The (001) surface of NaHF2 in Pnnm (10.3 Å film) was studied in r2SCAN, where its surface energy γ equals 0.4 J/m2. A neutral Rh-site vacancy (V(Rh)) in RhSrKH6 in #216 (supercell size: 36 atoms) was studied in LDA, where its calculated largest gap near EF equals 1.767 eV and its calculated highest occupied to lowest unoccupied eigenvalue gap equals 0.000 eV. Within HSE06, RbBrF6(11-20) in #166 (3.9 Å thick film) is found to have a calculated lowest direct bandgap of 5.206 eV. Ga substituting for Cr in L12 CrPt3 in Pm-3m (1 in 8) was studied in HSEsol (remark: doubtful: the cells may be in different spin or electronic states, so their differences needn't come from the stated change), where its N(E) within ~0.4 eV of EF equals 0.735 states/eV per atom, its spin polarization ratio near the Fermi energy equals 32.94 % and its net spin magnetic moment per cell equals 22.15 μ_B. Si substituting for Al in Ag2AlTeSe4 in P1 (1 in 4) was studied in r2SCAN, where its cell parameter a equals 6.258 Å, its b equals 6.554 Å, its unit-cell edge length c equals 6.586 Å, its average distance from the dopant site to its 4 nearest neighbors equals 2.297 Å and its relative variation of the volume per atom equals 1.117 %. BeCs2O2(0 1 0) in #12 (5.9 Å thick film) was studied in HSE06, where its calculated lowest direct bandgap equals 2.814 eV. Within PET-OMat-S (machine-learned potential), Sn2BaTe3(1 0 0) in #15 (14.0 Å thick film) is found to have a surface energy γ of 0.2 J/m2. Within vdW-DF, a neutral Pt-on-Ir antisite in YIrPtSi2 in P4/nmm (40-atom cell, from the pure elements) (remark: doubtful: it includes the strain energy of another functional's geometry) is found to have an E_form of 0.3 eV. Within HSE06, SnNbS3Se in #46 (remark: doubtful: it includes the strain energy of another functional's geometry) is found to have a formation energy from the elements of -0.7 eV/atom. Bi2Sb2S3Se3 in Pmc21 was studied in rev-vdW-DF2 (remark: doubtful: it includes the strain energy of another functional's geometry), where its formation energy from the elements equals -0.4 eV/atom. Al2GaAs3(10-10) in #186 (10.4 Å thick film) was studied in EV93, where its EA equals 3.4 eV. Within PBEsol, scheelite-type VScO4 is found to have a V/N of 10 A^3/atom. Experimentally, VScO4 (I41/amd) has a volume of 11.72 Å³/atom (diffraction).